compound	symmetry	method	remark	result	experimental value
ScRbFr$_{2}$I$_{6}$	Fm$\bar{3}$m	r2SCAN+rVV10	-	highest-frequency I NQR line 82.2 MHz	-
InNa$_{2}$K$_{3}$O$_{4}$	P2$_{1}$/c	r2SCAN	-	In–O nearest-neighbor distance 2.06 angstrom; Na–O nearest-neighbor distance 2.26 angstrom; K–O nearest-neighbor distance 2.60 angstrom	-
AgInCl4	P-42c	r2SCAN+rVV10	-	DOS effective mass m$_{d}$* of the conduction band 0.47 m₀; 300 K effective density of conduction-band states N$_{C}$ 8.2e+18 cm⁻³; gap to the next-higher conduction band 0.73 eV; effective mass (holes) 4.0 m₀; DOS effective mass m*$_{DOS}$ (holes) 9.5 m₀; N$_{v}$ at 300 K 7.3e+20 cm⁻³	-
RuK$_{2}$RbO$_{4}$	I$\bar{4}$	HSE06	-	size of the largest magnetic moment inside any ruthenium atomic sphere 0.50 μB	-
Ga$_{4}$NiLu	Cmcm	r2SCAN	metallic, and in good metals electrons carry most of the heat	B/G 1.94; longitudinal acoustic velocity 4.46 km/s; transverse sound velocity 2.46 km/s; average acoustic velocity 2.75 km/s; Debye characteristic temperature 322 K; theoretical minimum κ$_{L}$ 0.81 W m⁻¹ K⁻¹	-
indium sulphide	C2/m	HSE06	-	calculated lowest direct bandgap 1.45 eV; calculated E$_{g}$ (with SOC) 1.44 eV	In2S3 (I41/amd): band gap 2.12 eV (powder, optical characterisation); In2S3 (β, tetragonal, spinel type, I41/amd): smallest direct gap 2.03 eV
RhRu$_{2}$YC	P4/mmm	r2SCAN	-	zz component of the C electric-field-gradient tensor in its principal axis system 0.74 ×10²¹ V/m²; quadrupole asymmetry parameter for carbon 0.00	-
Ba2SrPd	Immm	r2SCAN+rVV10	-	maximum ρλ over the transport axes 57.8 ×10⁻¹⁶ Ω m²	-